1. MoW3 in No. 71, -2% biaxial strain in the (010) plane: PBEsol+DMFT calculated VBM–CBM gap 0.00 eV
2. AgIn2Ga3S4Se4 in No. 3: HSE06 calculated VBM–CBM gap 1.21 eV
3. ZrGaGe2 in I4/mmm: r2SCAN calculated VBM–CBM gap 0.00 eV
4. Mg3ZnO4 in C2/m, +0.75% biaxial strain in the (100) plane: AM05 calculated VBM–CBM gap 3.24 eV
5. MgScCu4 in F-43m: HSE06 calculated VBM–CBM gap 0.00 eV
6. Ca2NbN3 in No. 15: HSE06 calculated VBM–CBM gap 2.08 eV
7. Ni4SiAs3 in No. 187: HSE12s+SOC calculated VBM–CBM gap 0.00 eV
8. InAl3P4 in P-4m2, at 1 GPa: HSE06 calculated VBM–CBM gap 2.22 eV
9. FeS in P4/nmm, +1% uniaxial strain along [100]: HISS calculated VBM–CBM gap 0.00 eV; vs experimental value: unstrained FeS (hexagonal troilite, P-62c): band gap 0.04 eV
10. CsKPdGe2 in No. 187: HSE06 calculated VBM–CBM gap 0.86 eV
11. AlZr2Sn in No. 139: HSE06 calculated VBM–CBM gap 0.00 eV
12. ZnAl2GeO6 in No. 146: QSGW calculated VBM–CBM gap 7.43 eV
13. SiSn in Amm2: TM calculated VBM–CBM gap 0.00 eV
14. MgZn4Se2Te3 in I-4m2, -2.4% uniaxial strain along [001]: HSE06 calculated VBM–CBM gap 2.15 eV
15. WC-type HfS in No. 187, +1.2% biaxial strain in the (11-20) plane: r2SCAN calculated VBM–CBM gap 0.00 eV
16. CaN2Cl2 in No. 12, +2.4% biaxial strain in the (001) plane, other dimensions held: HSE06+D3 calculated VBM–CBM gap 7.13 eV
17. AsB3O6 in No. 5: mTASK calculated VBM–CBM gap 6.24 eV
18. AgVF6 in No. 12, +2% uniaxial strain along [010]: HSE06 calculated VBM–CBM gap 2.13 eV
19. stannite-type Cu2CdSnSe4: r2SCAN50 calculated VBM–CBM gap 3.37 eV; vs experimental value: band gap 0.89 eV (tetragonal)
20. Ag2Au2SnPbO4 in No. 5: DD-r2SCANH calculated VBM–CBM gap 1.73 eV
21. La2PdSi3 in No. 25, +2% biaxial strain in the (001) plane: HSE06 calculated VBM–CBM gap 0.00 eV
22. Sr3Hf2TiPt6 in No. 65: HSE06 calculated VBM–CBM gap 0.00 eV
23. MgHg2Zn2Se5 in No. 119: MN15-L calculated VBM–CBM gap 0.84 eV
24. ScNaSSe in No. 160, on the lattice of ScAgSSe: DD-r2SCANH calculated VBM–CBM gap 3.11 eV